First-principles data

| formula | space group | system | method | remark | mean atomic volume [Å³/atom] | experiment |
|---|---|---|---|---|---|---|
| Bi2Te3-type indium(III) telluride | R-3m | - | r2SCAN+D3(BJ) | - | 31 | In2Te3 (F-43m): volume = 35.18 Å³/atom (diffraction) |
| silver indium sulfide | P3m1 | - | LDA | - | 24 | AgInS2 (R-3m): volume = 19.76 Å³/atom (diffraction) |
| silicon carbide | P3m1 | - | PBE | - | 11 | SiC (27-layer polytype, R3m): volume = 10.34 Å³/atom (diffraction) |
| Sn2OS | P-4m2 | - | rev-vdW-DF2 | - | 22 | - |
| barium triselenide | P-421m | under biaxial strain of +1.5% in the (001) plane | r2SCAN | - | 30 | unstrained BaSe3 (P-421m): volume = 28.15 Å³/atom (diffraction) |
| tetragonal La2CoO4 | I4/mmm | spins ferromagnetic | PBE | - | 13 | La2CoO4 (Cmce): volume = 13.50 Å³/atom (diffraction) |
| NaNbN2 | R-3m | uniaxially strained by +2% along [1-100] | MACE-MPA-0 (machine-learned potential) | - | 13 | - |
| ScTi3C4 | Cmmm | - | PBE | - | 11 | - |
| Ca2TiSnO6 | Pmm2 | pressure: 4 GPa | rigid-ion Morse (force field) | doubtful | 12 | - |
| HfSiC2 | Cm | - | PET-OMAD-S (machine-learned potential) | - | 13 | - |
| GeSi7 | Amm2 | under biaxial strain of +0.5% in the (100) plane | PBEsol | - | 21 | - |
| TlSnF3 | Pm-3m | at 3 GPa | PBE | - | 20 | - |
| La3Mg | Pm-3m | - | r2SCAN | - | 34 | - |
| Sn4PbGeTe6 | C2/m | - | PET-OMAD-S (machine-learned potential) | - | 30 | - |
| TiZr2Ta5Si4 | Cmm2 | uniaxially strained by -2% along [010] | r2SCAN | - | 17 | - |
| KO4Cl | F-43m | - | PET-OMat-S+D3(BJ) (machine-learned potential) | - | 18 | volume = 17.37 Å³/atom (diffraction) |
| titanium orthosilicate | P2/c | pressure: 8 GPa | SevenNet-0+D3(BJ) (machine-learned potential) | - | 10 | - |
| ZnCu | P4mm | - | PBE+D3 | - | 12 | ZnCu (Pm-3m): volume = 12.77 Å³/atom (diffraction) |
| HfPdPb | Cmcm | pressure: 10 GPa | CHGNet 0.3.0 (machine-learned potential) | - | 19 | - |
| BaRu3O6 | R3m | - | PBEsol | doubtful: the cell's symmetry or starting geometry may have kept it from a lower structure | 17 | - |
| La2YLuO6 | Pm | -3% uniaxial strain along [100] | MACE-MPA-0 (machine-learned potential) | - | 15 | - |
| silica | C2 | under biaxial strain of -2% in the (001) plane | PBE | - | 17 | unstrained SiO2 (P3221): volume = 12.55 Å³/atom (diffraction) |
| TiVSi4 | P2/c | uniaxially strained by +1% along [100] | CHGNet 0.3.0 (machine-learned potential) | - | 13 | - |
| TaNb2WRu2 | P4mm | - | r2SCAN | - | 16 | - |
| magnesium metagermanate | P4mm | pressure: 0.5 GPa | LDA | - | 11 | MgGeO3 (C2/c) at ambient pressure: volume = 10.88 Å³/atom (293 K, diffraction) |
| LiGa2 | P6/mmm | - | PBE+D3(BJ) | - | 16 | - |
| CdZn3Se4 | P3m1 | - | PET-MAD-S 1.6 (machine-learned potential) | - | 24 | - |
| NbWO4 | Cmmm | uniaxially strained by -1.6% along [100] | r2SCAN | - | 11 | - |
| PbSi5N8 | R-3m | - | GFN1-xTB (tight binding) | - | 10 | - |
| Pb2SeTe | R-3m | - | PET-OMAD-S (machine-learned potential) | - | 31 | - |
| HfZrO4 | P-421m | - | PBEsol | - | 13 | - |
| Li5Cl4Br | I4/mmm | - | PW91 | - | 18 | - |